hafnium(IV) telluride, two-dimensional structure
functional: PBEsol
lattice constant a: 3.870 angstrom
thickness between the outermost atoms: 3.565 angstrom

ZnWO4 (space group F-43m)
functional: PBEsol
lattice constant a: 8.523 angstrom

orthorhombic ordered Sn₀.₅Si₀.₅ (space group Pmma, no. 51)
functional: PBE
lattice constant a: 4.216 angstrom
unit-cell parameter b: 4.294 angstrom
unit cell dimension c: 6.107 angstrom
mass per unit volume: 4.410 g/cm^3
mean distance to the closest neighbouring atom: 2.540 angstrom
minimum interatomic distance excluding H atoms: 2.459 angstrom

cubic V₃Cr (space group Fm3̄m, no. 225), Ta atom occupying a vanadium lattice site (next to 4 Cr and 4 V), 1 out of 24
functional: r2SCAN
lattice constant a: 5.902 angstrom
mean dopant-site bond length (CN = 8): 2.616 angstrom
relative change in volume per atom: 1.302 %

Cu2Sb-type diiron arsenide
functional: PBE
lattice constant a: 3.669 angstrom
unit cell dimension c: 5.787 angstrom
expt.: a = 3.627, c = 5.973 Å (Cu2Sb type)

trigonal HfZrSnSe₆ (space group P3m1, no. 156), Te atom occupying a Se lattice site (site 6 of 6), 1 out of 24
functional: PBE+D3(BJ)
lattice constant a: 3.773 angstrom
unit cell dimension c: 18.25 angstrom
mean dopant-site bond length (CN = 3): 2.873 angstrom
relative change in volume per atom: 0.916 %

hexagonal BaSn₅ (space group P6/mmm, no. 191), Ge atom occupying a Sn lattice site (4-fold site), 20% Ge doping
functional: PBEsol
lattice constant a: 5.234 angstrom
unit cell dimension c: 7.047 angstrom
mean dopant-site bond length (CN = 4): 2.967 angstrom
relative change in volume per atom: -4.338 %

rhombohedral ordered HgS₀.₅Te₀.₅ (space group R3m, no. 160)
functional: LDA
lattice constant a: 4.340 angstrom
unit cell dimension c: 21.38 angstrom

trigonal SnSi₂Ge₃ (space group P3m1, no. 156), Bi atom occupying a Sn lattice site, 1 out of 4
functional: PBEsol
lattice constant a: 4.062 angstrom
unit cell dimension c: 10.02 angstrom
mean dopant-site bond length (CN = 4): 2.707 angstrom
relative change in volume per atom: 1.295 %

cubic Na₃AsSe₃ (space group P2₁3, no. 198)
functional: PBEsol
lattice constant a: 8.813 angstrom
expt.: a = 8.925 Å (single crystal, single-crystal X-ray diffraction)

Mg3NiC4 (space group Immm)
functional: PBEsol
lattice constant a: 3.316 angstrom
unit-cell parameter b: 4.323 angstrom
unit cell dimension c: 11.73 angstrom
mass per unit volume: 3.549 g/cm^3
mean distance to the closest neighbouring atom: 1.809 angstrom
shortest interatomic distance d_min: 1.364 angstrom

cubic Cs₂YAgF₆ (space group Fm3̄m, no. 225), Au atom occupying an Ag lattice site, 1 out of 4
functional: r2SCAN
lattice constant a: 9.245 angstrom
mean dopant-site bond length (CN = 6): 2.468 angstrom
relative change in volume per atom: 0.744 %

B1 zinc monoxide, Ga atom occupying a Zn lattice site, 1 out of 16
functional: PBEsol
lattice constant a: 4.292 angstrom
mean dopant-site bond length (CN = 6): 2.040 angstrom
relative change in volume per atom: 1.273 %

triclinic ordered AlP₀.₅As₀.₅ (space group P1, no. 1)
functional: r2SCAN
lattice constant a: 3.941 angstrom
unit-cell parameter b: 6.823 angstrom
unit cell dimension c: 6.827 angstrom
mass per unit volume: 3.068 g/cm^3
mean distance to the closest neighbouring atom: 2.392 angstrom
Al–neighbour distance averaged over the 4 closest atoms: 2.414 angstrom

orthorhombic YIrAl (space group Imma, no. 74)
functional: PBEsol
lattice constant a: 5.298 angstrom
unit-cell parameter b: 5.620 angstrom
unit cell dimension c: 7.214 angstrom

Cu2Al3 (space group C2/m)
functional: PBEsol
lattice constant a: 9.004 angstrom
unit-cell parameter b: 2.801 angstrom
unit cell dimension c: 6.332 angstrom
mass per unit volume: 4.998 g/cm^3
mean distance to the closest neighbouring atom: 2.555 angstrom
angle between the a and c axes of the conventional cell: 120.0 °